Calculated properties

We ran r2SCAN meta-GGA on rhombohedral Ni2 Si3 Ti1 [#160] (external pressure of 1.5 GPa) and found that its cell parameter a is 3.823 angstrom, its length of lattice vector c is 19.21 angstrom, its mass density is 5.112 g cm⁻³, its mean NN distance is 2.336 angstrom, its shortest Si nearest-neighbour distance is 2.309 angstrom and its maximum distance from Si to its first-shell neighbors is 2.743 angstrom.

We ran r2SCAN meta-GGA on hexagonal Mn1 P1 Rh1 [#189] and found that its cell parameter a is 6.224 angstrom, its length of lattice vector c is 3.582 angstrom, its mass density is 7.825 g cm⁻³ and its mean NN distance is 2.389 angstrom. In the lab, it shows a = 6.223, c = 3.585 Å (X-ray diffraction).